First-principles data

Compound & measured & Theory & Mean atomic volume [Å^3/atom] \\
\hline
spessartine (Mn3Al2Si3O12) & volume 9.83 Å³/atom (293 K, diffraction) & r2SCAN+U & 10 \\